Calculated properties

Hf5BN4 (I4/m, no. 87), pressurized to 1.5 GPa
functional: DFT-PBEsol
remark: without LO-TO splitting
highest-frequency Γ mode without LO–TO splitting: 686 1/cm

AgCu7 (Fm-3m, no. 225)
functional: DFT-PBEsol
volume per atom: 12.1 A^3/atom

Cs3NaAu2AsP (Pm, no. 6)
functional: OFR2
heat of formation: -0.48 eV atom⁻¹

SrAu4ZnIn (I-4m2, no. 119)
functional: DFT-HSE06
remark: without LO-TO splitting
highest-frequency Γ mode without LO–TO splitting: 193 1/cm

PdIr2Si2 (P-3m1)
functional: PET-MAD-S 1.6 (machine-learned potential)
lowest Γ-point phonon frequency excluding acoustic modes (imaginary reported as negative): 109.7 1/cm

L21 Co2FeAl, -1.2% uniaxial deformation along [001]
functional: MVS
electronic density of states near the Fermi level (within about 0.2 eV): 0.510 states/eV per atom
mean carrier speed at the Fermi energy: 4.324 10⁵ m/s
spin polarization around the Fermi energy: -34.68 %
maximum site-projected spin moment: 2.983 μ_B
lab value: CoFe0.5Al0.5 (Pm-3m): ordered moment = 2.68 μB (film, 10 nm, for Fe, 300 K, XMCD sum rules)

SrCaB4C4 (I422)
functional: DFT-PBEsol
directionally averaged hole effective mass (harmonic mean): 0.512 m_e
isotropic shear modulus μ (Hill approximation): 96.76 GPa
Hill-averaged Young's modulus: 235.0 GPa
max. Γ phonon freq. (computed cell): 1284 1/cm
enthalpy of mixing ΔH_mix from the I4/mcm end members CaB2C2 and SrB2C2: 11.93 meV per atom
isotropic Poisson ratio (VRH): 0.214

LiNaMoSe4 (I-4, no. 82)
functional: DFT-PBEsol
lowest Γ-point phonon frequency excluding acoustic modes (imaginary reported as negative): -27.12 1/cm
mean electronic dielectric constant ε_∞: 4.932
n_avg (long-wavelength limit, mean over directions): 2.221

Pb4Se2TeS (Cm, no. 8)
functional: PET-OMAD-S (machine-learned potential)
heat of formation: -0.48 eV atom⁻¹

CdHg2ZnS4 (Cm, no. 8)
functional: DFT-HSE06
cell length a: 13.59 Å
unit-cell edge length b: 4.080 Å
c lattice constant: 7.089 Å
ρ: 6.064 g cm⁻³
average nearest-neighbour interatomic distance: 2.452 Å
conventional unit cell angle β: 99.81 degrees

YAgSe2 (C2/m, no. 12), ε_biax = +1% in the (010) plane
functional: DFT (LDA)
volume per atom: 24.6 A^3/atom

Mg5SSe4 (Immm)
functional: PBEsol+D3(BJ)
calculated minimum direct band gap: 1.779 eV